* Cs3H(SH)2 in C2: the Bethe-Salpeter equation (on r²SCAN's bands) binding energy of the lowest singlet exciton by the Bethe-Salpeter equation 1.029 eV, height of the first bright exciton above the lowest singlet 0.000 meV, separation of the lowest singlet from the first that isn't dark 0.000 meV, total oscillator strength of the first bright exciton 1.36 per nm³, best-polarised oscillator strength of the first bright exciton 4.1 per nm³, height of the lowest singlet exciton above the lowest triplet 464.2 meV
* hexagonal CdXe3 in P63/mmc, no. 194: the Bethe-Salpeter equation (on r²SCAN's bands) binding energy of the lowest singlet exciton by the Bethe-Salpeter equation 1.204 eV, height of the first bright exciton above the lowest singlet 0.000 meV, total oscillator strength of the first bright exciton 7.72 per nm³, best-polarised oscillator strength of the first bright exciton 11.6 per nm³, height of the lowest singlet exciton above the lowest triplet 1658.7 meV
* CsSbO2 in C2/c: the Bethe-Salpeter equation (on r²SCAN's bands) binding energy of the lowest singlet exciton by the Bethe-Salpeter equation 0.931 eV, height of the first bright exciton above the lowest singlet 494 meV, total oscillator strength of the first bright exciton 0.22 per nm³, height of the lowest singlet exciton above the lowest triplet 484.5 meV
* double perovskite cesium sodium indium chloride: the Bethe-Salpeter equation (on r²SCAN's bands) binding energy of the lowest singlet exciton by the Bethe-Salpeter equation 1.074 eV, height of the first bright exciton above the lowest singlet 383 meV, separation of the lowest singlet from the first that isn't dark 383 meV, total oscillator strength of the first bright exciton 1.61 per nm³, best-polarised oscillator strength of the first bright exciton 1.6 per nm³, height of the lowest singlet exciton above the lowest triplet 195.1 meV
* K3OBr in P63/mmc: the Bethe-Salpeter equation (on r²SCAN's bands) binding energy of the lowest singlet exciton by the Bethe-Salpeter equation 0.620 eV, height of the first bright exciton above the lowest singlet 0.000 meV, total oscillator strength of the first bright exciton 0.14 per nm³, best-polarised oscillator strength of the first bright exciton 0.4 per nm³, height of the lowest singlet exciton above the lowest triplet 15.3 meV
* monoclinic sodium lithium sulfide NaLi3S2 in P21/m, no. 11: the Bethe-Salpeter equation (on r²SCAN's bands) binding energy of the lowest singlet exciton by the Bethe-Salpeter equation 0.378 eV, height of the first bright exciton above the lowest singlet 0.000 meV, separation of the lowest singlet from the first that isn't dark 0.000 meV, total oscillator strength of the first bright exciton 2.81 per nm³, best-polarised oscillator strength of the first bright exciton 8.4 per nm³
* rhombohedral SrCaNF in R3m, no. 160, gap: G0W0: the Bethe-Salpeter equation (on r²SCAN's bands) binding energy of the lowest singlet exciton by the Bethe-Salpeter equation 0.386 eV, separation of the lowest singlet from the first that isn't dark 0.000 meV, height of the lowest singlet exciton above the lowest triplet 89.4 meV
* trigonal Y2CF2 in P-3m1, no. 164: the Bethe-Salpeter equation (on r²SCAN's bands) binding energy of the lowest singlet exciton by the Bethe-Salpeter equation 0.277 eV, height of the first bright exciton above the lowest singlet 7 meV, total oscillator strength of the first bright exciton 2.91 per nm³, height of the lowest singlet exciton above the lowest triplet 55.5 meV
* monoclinic Y2O2(SO4) (yttrium oxysulfate) in C2/c, no. 15: the Bethe-Salpeter equation (on r²SCAN's bands) binding energy of the lowest singlet exciton by the Bethe-Salpeter equation 1.062 eV, height of the first bright exciton above the lowest singlet 0.000 meV, separation of the lowest singlet from the first that isn't dark 0.000 meV, total oscillator strength of the first bright exciton 1.43 per nm³, best-polarised oscillator strength of the first bright exciton 4.3 per nm³, height of the lowest singlet exciton above the lowest triplet 74.6 meV
* CdCl2-type magnesium chloride: the Bethe-Salpeter equation (on r²SCAN's bands) binding energy of the lowest singlet exciton by the Bethe-Salpeter equation 0.680 eV, height of the first bright exciton above the lowest singlet 0.000 meV, total oscillator strength of the first bright exciton 2.66 per nm³, height of the lowest singlet exciton above the lowest triplet 231.0 meV
* CsMgCl3 in P63/mmc, gap: G0W0: the Bethe-Salpeter equation (on r²SCAN's bands) binding energy of the lowest singlet exciton by the Bethe-Salpeter equation 0.853 eV, height of the first bright exciton above the lowest singlet 241 meV, separation of the lowest singlet from the first that isn't dark 241 meV, total oscillator strength of the first bright exciton 9.01 per nm³, best-polarised oscillator strength of the first bright exciton 13.5 per nm³, height of the lowest singlet exciton above the lowest triplet 175.4 meV
* cubic RbClO4 (rubidium perchlorate) in F-43m, no. 216, gap: G0W0: the Bethe-Salpeter equation (on r²SCAN's bands) binding energy of the lowest singlet exciton by the Bethe-Salpeter equation 2.073 eV, height of the first bright exciton above the lowest singlet 969 meV, total oscillator strength of the first bright exciton 2.85 per nm³, best-polarised oscillator strength of the first bright exciton 2.9 per nm³, height of the lowest singlet exciton above the lowest triplet 681.7 meV
* cubic potassium lithium bromide KLiBr2 in Fd-3m, no. 227: the Bethe-Salpeter equation (on r²SCAN's bands) binding energy of the lowest singlet exciton by the Bethe-Salpeter equation 0.703 eV, height of the first bright exciton above the lowest singlet 0.000 meV, separation of the lowest singlet from the first that isn't dark 0.000 meV, total oscillator strength of the first bright exciton 9.29 per nm³, best-polarised oscillator strength of the first bright exciton 9.3 per nm³, height of the lowest singlet exciton above the lowest triplet 116.5 meV
* malayaite (CaSnSiO5): the Bethe-Salpeter equation (on r²SCAN's bands) binding energy of the lowest singlet exciton by the Bethe-Salpeter equation 0.625 eV, height of the first bright exciton above the lowest singlet 370 meV, separation of the lowest singlet from the first that isn't dark 370 meV, total oscillator strength of the first bright exciton 0.74 per nm³, best-polarised oscillator strength of the first bright exciton 2.2 per nm³, height of the lowest singlet exciton above the lowest triplet 183.1 meV
* CsAsO2 in Pbcm: the Bethe-Salpeter equation (on r²SCAN's bands) binding energy of the lowest singlet exciton by the Bethe-Salpeter equation 1.516 eV, height of the first bright exciton above the lowest singlet 24 meV, separation of the lowest singlet from the first that isn't dark 24 meV, total oscillator strength of the first bright exciton 1.67 per nm³, best-polarised oscillator strength of the first bright exciton 5.0 per nm³, height of the lowest singlet exciton above the lowest triplet 628.8 meV
* delafossite CuScO2 in R-3m: the Bethe-Salpeter equation (on r²SCAN's bands) binding energy of the lowest singlet exciton by the Bethe-Salpeter equation 0.280 eV, height of the first bright exciton above the lowest singlet 0.000 meV, total oscillator strength of the first bright exciton 3.68 per nm³, best-polarised oscillator strength of the first bright exciton 5.5 per nm³ [observed: exciton binding 0.38 eV (the top of a reported range from 0.3 eV)]